We ran r2SCAN, for the best-conducting or the mean polarisation on rhombohedral PbTlO₃ (space group No. 161) and found that its lowest plasmon energy for the electric field along the most conductive direction or averaged over directions is 1.03 eV. We ran r2SCAN+D4 on cinnabar-type HgSe (space group No. 154) and found that its theoretical density is 8.68 g/cm³ and its energy relative to competing phases is -157 meV/atom. In the lab, HgSe (zincblende, F-43m) shows a density of 8.24 g/cm³ (calculated from unit cell). We ran r2SCAN+rVV10 on orthorhombic Cs₂Se₃ (space group No. 44) and found that its theoretical density is 4.53 g/cm³, its energy relative to competing phases is 28 meV/atom and its cohesive energy E_c is 2.92 eV/atom. We ran r²SCAN on rhombohedral ScCdRbTe₃ (space group No. 166) and found that its ε(0) is 12.9. When orthorhombic Ga₂CaS₄ (space group No. 70) is calculated with HSE, the theoretical energy gap is 3.95 eV. Experiment gives it a band gap of 4.2 eV (orthorhombic). We ran HSE on SrGa2Te4 (space group I422) and found that its theoretical energy gap is 1.01 eV. As measured, SrGa2Te4 (I4/mcm) has a band gap of 0.93 eV (powder, 295 K, diffuse reflectance). When rhombohedral Sn₃Co₂Te₃ (space group No. 148) is calculated with r²SCAN, the heat of formation is -0.18 eV/atom. We ran r²SCAN on KRh2Ge2 (space group I4/mmm) and found that its theoretical energy gap is 0.00 eV. When cubic Bi₃Sr (space group No. 221) is calculated with r2SCAN, for the best-conducting or the mean polarisation, the lowest plasmon energy for the electric field along the most conductive direction or averaged over directions is 12.40 eV. We ran r2SCAN+rVV10 on monoclinic AsSI (space group No. 14) and found that its heat of formation is -0.20 eV/atom. We ran r2SCAN+rVV10 on orthorhombic In₂AuCa (space group No. 63) and found that its heat of formation is -0.64 eV/atom. When rhombohedral LuTl₂SbS₄ (space group No. 166) is calculated with r²SCAN, the heat of formation is -1.02 eV/atom. When monoclinic BiCaO₂Br (space group No. 11) is calculated with HSE, the ε(0) is 13.6. When orthorhombic EuCN₂ (space group No. 62) is calculated with GGA-PBEsol, the f → unoccupied band transition energy within Hubbard-I is 2.2 eV. When orthorhombic Be₄SbI₅ (space group No. 25) is calculated with r2SCAN+rVV10 with independent particles and HSE06's gap, at 589 nm, the birefringence at 589 nm (if below the direct band gap) is 0.031 and the n at 589 nm (for ħω < direct E_g) is 2.40. When double perovskite TaSmBa₂O₆ (space group No. 87) is calculated with r²SCAN, the theoretical density is 7.48 g/cm³ and the energy relative to competing phases is -61 meV/atom.